According to hybrid DFT (HSE06), neutral antisite tellurium on the sulfur sublattice (site 4 of 4) in a sheet of W2MoS4Te2 (27-atom cell) (remark: doubtful) has a CBM depth below vacuum of 3.19 eV.
At the DFT (r2SCAN) level, LaYAgAl in F-43m shows a DOS within ~0.4 eV of EF of 0.760 states/eV per atom.
At the WC level, Pd4Si in Fdd2 (remark: doubtful: it includes the strain energy of another functional's geometry) shows a heat of formation of -0.39 eV/atom.
According to MS-B86bl, FeGa2Al6 in P-62m has a magnetic moment per atom of 0.05 μB/atom.
At the HISS+SOC level, the (100) face of Cs2TiClBr5 in I4mm (14.9 Å film) shows an ionization energy of 7.52 eV.
At the AM05 level, a neutral gold-site vacancy (8-fold site) in LaAu5Ga2Sn in P4/mmm (36-atom cell) shows a DOS within ~0.4 eV of EF of 0.397 states/eV per atom.
At the DFT-PBEsol level, the (110) surface of TiTaCo2 in P4/mmm (4.0 Å film) shows a surface formation energy of 2.34 J m⁻².
According to DFT-PBEsol, the (001) face of Nb2B3 in Cmcm (6.2 Å film) has a work function φ of 4.37 eV.
At the DFT-PBEsol level, ordered InP0.4As0.4Sb0.2 in Cm shows a calculated energy separation between the highest filled and lowest empty states of 0.000 eV.
At the DD-RSH-CAM level, Ca3V2O8 in C2/m shows a calculated maximum gap around the Fermi energy of 7.001 eV and a calculated energy separation between the highest filled and lowest empty states of 7.001 eV. In experiments on Ca3V2O8 (R3c), the band gap is 3.55 eV (powder, UV-vis diffuse reflectance).
According to TM, the (110) face of PbSe2 (lead diselenide) in Pa-3 (10.1 Å film) (remark: doubtful: it includes the strain energy of another functional's geometry) has a surface formation energy of 0.32 J m⁻².
According to hybrid DFT (HSE06), the (11-20) face of Ta3WC3 in R3m (7.7 Å film) has a DOS within ~0.2 eV of EF of 0.345 states/eV per atom.
According to DFT (r2SCAN), a neutral carbon-site vacancy (site 1 of 2) in MoCrC2 in P-3m1 (32-atom cell) has an average nearest-neighbor outward relaxation at the defect site of 0.071 Å and a max. displacement of host atoms of 0.167 Å.
At the vdW-DF3-opt2 level, a bromine dopant on an oxygen site in HHgOF in P2_12_12_1 (1 in 8) shows a calculated maximum gap around the Fermi energy of 0.936 eV and a calculated energy separation between the highest filled and lowest empty states of 0.000 eV.
According to PET-OMat-S (machine-learned potential), ordered GaSb0.5P0.5 in Pmc2_1 has an average volume per atom of 25.2 Å^3/atom.
According to r2SCAN+D3(BJ)-ATM+SOC, a neutral gallium-site vacancy (next to 1 Ga, 1 Ir and 7 Sc) in Sc3IrGa3 in C2/m (42-atom cell) has a DOS within ~0.4 eV of EF of 0.625 states/eV per atom.
According to hybrid DFT (HSE06), a palladium dopant on a rhodium site (next to 2 Al and 10 Rh) in Rh7Al in Fm-3m (1 in 28) has an energy of substitution of 0.21 eV.
According to DFT (r2SCAN), a neutral thallium-site vacancy (6-fold site) in Tl5Se2I in I4/mcm (32-atom cell, from the pure elements) has an E_form of 1.11 eV.
At the optB86b-vdW level, a ruthenium dopant on an iridium site in IrGaAl4 in Fddd (1 in 4) (remark: doubtful: it includes the strain energy of another functional's geometry) shows an energy of substitution of 1.20 eV.
At the DFT (r2SCAN) level, a neutral aluminum-site vacancy (site 1 of 4) in In2Al4P5Sb in P3m1 (36-atom cell) shows an average nearest-neighbor outward relaxation at the defect site of -0.273 Å and a max. displacement of host atoms of 0.346 Å.
At the hybrid DFT (HSE06) level, neutral antisite gallium on the silver sublattice in Au5AgGa in P4/mmm (28-atom cell, from the pure elements) (remark: doubtful: it includes the strain energy of another functional's geometry) shows an E_form of -0.04 eV.
According to DFT-PBEsol, ordered Cd0.2Hg0.8Se0.2Te0.8 in P1 has a mixing enthalpy with respect to I-4 Cd5SeTe4 and I-4 Hg5SeTe4 of 1.366 meV/atom.
According to EAM (force field), Ti2CuAl2 in Fmm2 has an average volume per atom of 16.3 Å^3/atom.
According to DFT (LDA), MgSc2Hf in R-3m (remark: doubtful: it includes the strain energy of another functional's geometry) has a heat of formation of 0.04 eV/atom.
At the WC level, neutral antisite silicon on the aluminum sublattice in Zr3CuAl3Si2 in P31m (54-atom cell, from the pure elements) (remark: doubtful: it includes the strain energy of another functional's geometry) shows an E_form of 0.44 eV.
According to DFT-PBEsol, Co8P8Te5Se3 in P1 has an arithmetic mean of the Voigt and Reuss shear moduli of 101.0 GPa, a polycrystalline Young's modulus (Hill) of 244.4 GPa, a highest zone-center phonon frequency of the computed cell of 437.4 cm⁻¹, a mixing enthalpy with respect to Pbca CoPSe and Pbca CoPTe of 19.89 meV/atom, a ν_VRH of 0.210 and an aggregate compressional wave velocity VP of 6.233 km/s.
At the DFT (r2SCAN) level, the (10-10) face of Au3Ag3Ga in P6_3/m (13.1 Å film) (remark: doubtful: it includes the strain energy of another functional's geometry) shows a surface formation energy of 0.84 J m⁻².
According to DFT (LDA), a silver dopant on a magnesium site (site 2 of 5) in Mg14InSn in P4/mmm (1 in 28) has a DOS within ~0.4 eV of EF of 0.351 states/eV per atom.
At the r2SCAN+SOC level, neutral interstitial tellurium in Ag5BiTe6 in C2/m (36-atom cell, from the pure elements) (remark: doubtful: it includes the strain energy of another functional's geometry) shows an E_form of 0.90 eV.
According to hybrid DFT (HSE06), an aluminum dopant on an iron site (site 1 of 2) in Fe3O4 (iron(II,III) oxide) in Amm2 (1 in 18) (remark: doubtful: the cells may be in different spin or electronic states, so their differences needn't come from the stated change) has an energy of substitution of -3.52 eV.
At the vdW-DF3-opt1 level, the (110) surface of Sc3Zn2Ga in P4/mmm (7.0 Å film) shows a DOS within ~0.2 eV of EF of 1.005 states/eV per atom.
According to DFT-PBEsol, a neutral Nb vacancy (next to 12 Fe and 4 Nb) in YNb3Fe8 in P3m1 (36-atom cell) has a DOS within ~0.4 eV of EF of 1.202 states/eV per atom, a spin polarization around the Fermi energy of -8.79 %, a net spin magnetic moment per cell of 24.05 Bohr magnetons and a max. atomic spin moment ms of 1.558 Bohr magnetons.